DFT results

Compound  Symmetry  System  Method  Remark  Atomic volume [Å^3/atom]  experimental value
cristobalite-type BAsO4  I-4, #82  -  PBEsol  -  11.6  volume 11.26 Å³/atom (diffraction)
SrTiO3  P4mm  -  rigid-ion Morse (force field)  doubtful  12.1  SrTiO3 (Pm-3m): volume 11.85 Å³/atom (diffraction)
ordered PbS0.2Te0.8  I4/mmm, #139  (001) in-plane biaxial strain of +2%  PBEsol  -  33.2  -
MnVO3  R3c, #161  -  r2SCAN  doubtful: it relaxed to a cell whose proportions differ from the given one's by over 8%  10.0  -